DFT results

Pd (space group Fm-3m)
functional: optB88-vdW
bulk modulus: 175 GPa
experiment: bulk modulus 180.8 GPa (298 K, isothermal)

orthorhombic Sr3PSb (space group Pmm2)
functional: PET-OMAD-S (machine-learned potential)
bulk modulus: 27 GPa

rhombohedral Nb5CN4 (space group R-3m)
functional: PET-MAD-S 1.6 (machine-learned potential)
bulk modulus: 272 GPa

HgF2 (space group Fm-3m)
functional: r²SCAN
bulk modulus: 105 GPa
experiment: bulk modulus 94.4 GPa (powder, high-pressure X-ray diffraction)